triclinic Rb$_4$PdSi$_2$O$_7$ [#2]
functional: DFT-r2SCAN
calculated band gap: 2.42 eV

cubic ScIrGa$_3$ [#221]
functional: DFT-r2SCAN
calculated band gap: 0.00 eV

monoclinic Ti$_4$Ni$_3$Cu [#3]
functional: DFT-r2SCAN
calculated band gap: 0.00 eV

monoclinic AgNiSe$_4$ [#13]
functional: DFT-HSE06
calculated band gap: 0.00 eV

C12H22CdN4O14 [P-1]
functional: DFT-HSE06
calculated band gap: 4.36 eV

hexagonal Y$_2$O$_2$Te [#194]
functional: DFT-r2SCAN
calculated band gap: 1.09 eV

cubic CuRh$_5$S$_8$ [#216]
functional: DFT-HSE06
calculated band gap: 0.00 eV

Rb2Ac2PaSe6 [C2/m]
functional: r2SCAN+rVV10
calculated band gap: 0.94 eV

rhombohedral TlBiPo$_2$ [#166]
functional: DFT-HSE06
calculated band gap: 0.11 eV

monoclinic Sb$_2$AsSe$_2$ [#12]
functional: DFT-HSE06
calculated band gap: 0.32 eV

monoclinic PbHg$_2$O$_4$ [#12]
functional: DFT-HSE06
calculated band gap: 0.93 eV

rhombohedral GeAs [#160]
functional: DFT-HSE06
calculated band gap: 0.21 eV
measured: GeAs (monoclinic layered, C2/m): band gap 0.8 eV (single crystal, 77 K, scanning tunnelling spectroscopy)

Ti2MnIr2AuAl2 [P-4m2]
functional: DFT-r2SCAN
calculated band gap: 0.00 eV

Ba2CdAsP [Cmc21]
functional: r2SCAN+rVV10
calculated band gap: 0.96 eV

rhombohedral CaIr(BO$_3$)$_2$ [#148]
functional: DFT-r2SCAN
calculated band gap: 0.43 eV

C4H12CoN2O6S2 [P21/c]
functional: DFT-HSE06
calculated band gap: 4.86 eV